Computed values

According to PET-OMat-S (machine-learned potential), neutral Ru_{i} in TaRu3B (tantalum ruthenium boride) in Pm-3m (40-atom cell, from the pure elements) has a formation energy E_f of 4.1 eV.
At the r²SCAN level, K4Sr3CdBi4 intermetallic in I-42m shows a bulk modulus of 15 GPa.
According to r²SCAN, neutral V_{Be} (12-fold site) in Be17Zr2 intermetallic in R-3m (38-atom cell) has a mean radial displacement of the defect's first coordination shell (positive outward) of 0.004 angstrom and a maximum host-atom displacement of 0.069 angstrom.
According to rev-vdW-DF2, Mg2Ga2S5 (magnesium gallium sulfide) in C2/m has an average electron effective mass of 0.20 m_0.
According to r²SCAN, Cd4FeOSe4 in I-4 has a spin polarisation in the vicinity of the Fermi level of -96.77 % and a highest spin moment of any atom of 3.438 μB.
At the LDA level, P_{Se} in Y4TeSe2 in R-3m (25% P) shows a density of states N(E) averaged over approximately EF ± 0.4 eV of 0.664 states/eV per atom.
According to HSE06+D3, a sheet of SiAsS in P-1 (4 layers) has a ⟨dNN⟩ of 2.226 angstrom.
At the GGA-PBEsol level, the (100) surface of TaWMo2 intermetallic in Immm (11.1 Å film) shows a computed VBM–CBM gap of 0.0 eV.
According to PET-MAD-S 1.6 (machine-learned potential), ScPdIn2 in C2/m has a lowest ω_opt(Γ) (< 0 if imaginary) of 59.96 cm⁻¹.
At the r²SCAN level, the (0001) surface of Mg2Ga intermetallic in P63/mmc (21.6 Å film) shows a specific surface energy of 0.6 J m⁻².
At the MACE-MPA-0 (machine-learned potential) level, NiCu6Zn in P4/mmm shows an E_form of 0.0 eV atom⁻¹.
According to LDA, Ba2LiAg3In2Ge2 in Pmm2 has a computed VBM–CBM gap of 0.0 eV.
At the r²SCAN+D3(BJ) level, As3Se4 in R-3m shows a computed VBM–CBM gap of 0.0 eV.
At the GGA-PBEsol level, the (001) surface of MnTiF6 in Fm-3m (7.9 Å film) shows a highest spin moment of any atom of 4.216 μB.
According to DD-PBE0, Li2ThTl2S4 (lithium thorium thallium sulfide) in C2/m has a computed widest DOS gap near the Fermi level EF of 2.830 eV and a computed E_gap (HOMO-LUMO) of 2.830 eV.
According to LDA, neutral V_{Co} (next to 5 Ge and 8 Ni) in Co2Ni6SiGe3 in Pm (24-atom cell) has a density of states N(E) averaged over approximately EF ± 0.4 eV of 0.570 states/eV per atom.
At the GGA-PBEsol level, La6PS5 in C2/m shows a density of states N(E) averaged over approximately EF ± 0.4 eV of 0.475 states/eV per atom.
According to LDA, K2Ge2F4ICl in Pm (remark: doubtful: it includes the strain energy of another functional's geometry) has an E_form of -2.1 eV atom⁻¹.
According to HSE06, GeBi2Te4 in R-3m has a computed widest DOS gap near the Fermi level EF of 1.077 eV and a computed E_gap (HOMO-LUMO) of 1.077 eV. When it is measured, the band gap is 0.2 eV.
According to rMS-RPBEl, U2O2Cl5 in Cmmm (remark: doubtful) has a density of states N(E) averaged over approximately EF ± 0.4 eV of 1.226 states/eV per atom and a spin polarisation in the vicinity of the Fermi level of 99.41 %.
According to LDA, the (001) surface of BeP2 in P41212 (4.2 Å film) has a computed VBM–CBM gap of 1.2 eV.
According to LDA, Cs2AuMnBr6 in I4/mmm (remark: doubtful) has a computed widest DOS gap near the Fermi level EF of 0.493 eV.
According to optPBE-vdW, the (010) surface of Ni7Al3 in C2/m (7.3 Å film) has a density of states N(E) averaged over approximately EF ± 0.2 eV of 0.808 states/eV per atom.
According to rVV10, the (101) surface of MgNb2Ir3 intermetallic in P4/mmm (11.3 Å film) has a computed VBM–CBM gap of 0.0 eV.
According to r²SCAN, NaNbRhIn intermetallic in F-43m has a computed VBM–CBM gap of 0.7 eV.
At the GGA-PBEsol level, Te_{Ge} in ilmenite-type zinc metagermanate in R-3 (1 in 8) shows a substitutional energy of 3.7 eV.
At the AM05 level, the (10-10) surface of Tl2ZrF6 (thallium zirconium fluoride) in P-3m1 (21.0 Å film) shows an ionization potential of 7.2 eV.
At the SevenNet-0 (machine-learned potential) level, BiAl2BO6 in C2 shows a shear modulus (VRH average) of 37.37 GPa, a VRH-averaged elastic modulus E of 97.39 GPa, a highest Γ-point phonon frequency of the simulation cell of 931.7 cm⁻¹, a Poisson's ratio (Voigt–Reuss–Hill average) of 0.303, a longitudinal wave velocity of the polycrystalline aggregate of 5.130 km/s and an isotropic aggregate VS of 2.726 km/s.
According to PET-OMAD-S (machine-learned potential), a (110)-oriented Ti8C2N3 surface in C2/m (15.3 Å film) has a specific surface energy of 2.3 J m⁻².
At the PET-OMat-S (machine-learned potential) level, the (11-20) surface of BaNi3 intermetallic in R-3m (12.2 Å film) shows a specific surface energy of 1.1 J m⁻².
According to optB88-vdW, neutral V_{Zr} (next to 1 Hf, 12 Zn and 3 Zr) in HfZr3Zn8 intermetallic in P3m1 (36-atom cell, from the pure elements) (remark: doubtful: it includes the strain energy of another functional's geometry) has a formation energy E_f of 1.4 eV.
According to GGA-PBEsol, the (10-10) surface of K2MnGeF6 in R-3 (5.2 Å film) has a highest spin moment of any atom of 4.122 μB.